FeBe12 (I4/mmm): calculated and measured properties

Density. Calculations give 2.584 g/cm³ with PBE, 2.58 g/cm³ with r²SCAN and 2.65 g/cm³ with PBEsol. In the lab it is 2.446 g/cm³ (X-ray density).

Lattice constant c. Calculations give 4.101 Å with PBE, 4.061 Å with PBEsol and 4.069 Å with r²SCAN. Experiment gives 4.232 Å (ThMn12 type).

Lattice constant a. Calculations give 7.131 Å with r²SCAN, 7.109 Å with PBEsol and 7.169 Å with PBE. Measurements give 7.253 Å (ThMn12 type) and 7.25 Å (diffraction).